Computed values

With PBEsol, we obtain for cubic perovskite MgKF₃ (biaxially strained by +0.8% in the (001) plane) a theoretical band gap of 7.0 eV.

Calculations on ZrNbC2 (P4/mmm) (1 + 1 superlattice) with PBEsol yield a DOS within ~0.4 eV of E_F of 0.307 states/eV per atom, a free-carrier plasma energy averaged over all directions of 5.912 eV, an in-plane Drude plasma frequency of 5.745 eV, a Drude ħω_p (c-axis component) of 6.231 eV, a bulk resistivity × MFP, directional mean of 10.17 10⁻¹⁶ Ω m² and a resistivity–mean free path product in the basal plane of 10.62 10⁻¹⁶ Ω m².

In the lab, unstrained K2Te (Fm-3m) shows a volume of 46.50 Å³/atom (diffraction). Calculations on antifluorite K₂Te (under uniaxial strain of +2% in the [001] direction) with WC yield an average volume per atom of 45 Å³ per atom.

Calculations on trigonal AlB₂N₂P (P3m1, #156) (biaxially strained by -3% in the (0001) plane) with BLYP yield an energy relative to the unstrained structure of 26.00 meV/atom and a mean biaxial stress (tension positive) of -14.31 GPa.

Calculations on hexagonal RhTe (P6₃/mmc, #194) with PBEsol yield a c13 of 107.0 GPa, a c33 of 238.8 GPa, a c44 of 37.53 GPa, a VRH Poisson's ratio of 0.373, an aggregate compressional wave velocity V_P of 4.512 km s⁻¹ and a transverse sound velocity v_t of the polycrystalline aggregate of 2.031 km s⁻¹.

Experiment gives BN (F-43m) a highest zone-centre phonon of 1056 cm⁻¹ (zinc blende (cubic), Raman scattering). With PBE, we obtain for cubic BN (F4̄3m, #216) (remark: without LO-TO splitting) a highest Γ-point phonon frequency of 1026 1/cm.

With LDA, we obtain for ScB2C2 (P4/mbm) (on the lattice of YB2C2) a DOS within ~0.2 eV of E_F of 0.217 states/eV per atom.

Calculations on rhombohedral Zn₂Li₅ (R3̄m, #166) (cell parameters taken from Li₅Sn₂) with LDA yield a DOS within ~0.2 eV of E_F of 0.458 states/eV per atom.

With PBEsol on HSE06 bands+SOC, we obtain for MgGeN2 (R3m) (+1.5% biaxial strain in the (0001) plane) an electron mobility (directional average, 300 K) of 794.3 cm²/Vs, an average electron mobility in the strained plane at room temperature of 869.3 cm²/Vs and a mobility of electrons along the normal to the strained plane at room temperature of 644.4 cm²/Vs.

When unstrained SiC (6H, P63mc) is measured, the band gap is 3.0 eV (UV-Vis-NIR transmission). Calculations on trigonal SiC (P3m1, #156) (under uniaxial strain of -2% in the [11̄00] direction) with HSE06 yield a theoretical band gap of 1.2 eV.

Calculations on tetragonal HfZr₂CN₂ (I4/mmm, #139) with PBEsol yield a calculated density of 9.282 g/cm^3, a mean distance to the closest neighbouring atom of 2.278 Å, a lattice parameter a of 3.230 Å, a unit-cell edge length c of 13.75 Å and an average distance from the Zr site to its 6 nearest neighbors of 2.287 Å.

With PBE, we obtain for tetragonal CuMgO₂ (P4̄m2, #115) (remark: doubtful: a missing or small moment may come from starting with too little spin, or none) a DOS within ~0.2 eV of E_F of 0.977 states/eV per atom, an average Fermi velocity of 1.320 10⁵ m/s and a maximum site-projected spin moment of 0.000 μ_B.

In the lab, NaNO3 (R-3c) at ambient pressure shows a volume of 12.50 Å³/atom (diffraction). Calculations on nitratine (NaNO₃) (at p = 2.5 GPa) with MACE-MPA-0 (machine-learned potential) yield an average volume per atom of 12 Å³ per atom.

Calculations on half-Heusler HfPtGe (F-43m) (+2.4% uniaxial strain along [001], other dimensions held) with HSE06@PBE yield a theoretical band gap of 1.3 eV.

Calculations on CaCN2 (C2/m) with PET-OMAD-S (machine-learned potential) yield a Hill-averaged shear modulus G_H of 16.01 GPa, an E_Hill of 44.66 GPa, a VRH Poisson's ratio of 0.395, an aggregate compressional wave velocity V_P of 6.294 km s⁻¹, a transverse sound velocity v_t of the polycrystalline aggregate of 2.620 km s⁻¹ and a Debye characteristic temperature from elastic data of 363.9 K.

When unstrained NbC (NaCl type, Fm-3m) is measured, the band gap is 0 eV (a metal, no gap). With PBEsol, we obtain for B1 NbC (under uniaxial strain of +1.2% in the [110] direction) a theoretical band gap of 0.0 eV.

As measured, CdF2 (fluorite, Fm-3m) at ambient pressure has a bulk modulus of 100.56 GPa (295 K, isothermal, ultrasonic pulse). With PBEsol, we obtain for fluorite CdF₂ (at p = 10 GPa) a bulk modulus of 157 GPa.

When unstrained NaF (Fm-3m) is measured, the volume is 12.49 Å³/atom (341 K, diffraction). With PBE+D3, we obtain for villiaumite (NaF) (under uniaxial strain of +2% in the [111] direction) an average volume per atom of 13 Å³ per atom.

With GW (G0W0@PBEsol), we obtain for SrMg2N2 (P-3m1) (+1.6% biaxial strain in the (0001) plane) a theoretical minimum direct band gap of 2.667 eV.

In experiments on Al (Fm-3m) at ambient pressure, the bulk modulus is 70 GPa (typical value). With PET-OMAD-S (machine-learned potential), we obtain for Al (Fm-3m) (at 6 GPa) a bulk modulus of 111 GPa.

With MACE-MPA-0 (machine-learned potential), we obtain for tetragonal NiYBC (P4/nmm, #129) a ΔH_f of -0.6 eV atom⁻¹.

With PET-MAD-S 1.6 (machine-learned potential), we obtain for trigonal AlCu₂Pt (P3̄m1, #164) (remark: without LO-TO splitting) a highest Γ-point phonon frequency of 326 1/cm.

With PBEsol, we obtain for Nb4Ru2CN (P-3m1) a softest optical mode frequency at q = 0 (negative if unstable) of 48.30 1/cm, a phonon-induced electrical resistivity parallel to the basal plane at room temperature of 49.12 micro-ohm cm, a phonon-induced electrical resistivity in the c direction at room temperature of 90.62 micro-ohm cm, an electron-phonon mass enhancement parameter λ of 1.052 and an electron mean free path at room temperature of 1.805 nm.

Measurements on Al4C3 (R-3m) find a = 3.33, c = 24.98 Å (D7_1 type) and a density of 2.99 g/cm³ (hexagonal). Calculations on rhombohedral Al4C3 (R-3m) with PBEsol yield a lattice parameter a of 3.337 Å, a unit-cell edge length c of 24.98 Å, a calculated density of 2.976 g/cm^3, a mean distance to the closest neighbouring atom of 1.965 Å, a minimum first-shell coordination distance d_min of Al of 1.919 Å and a longest center-to-vertex distance in the Al coordination polyhedron of 2.169 Å.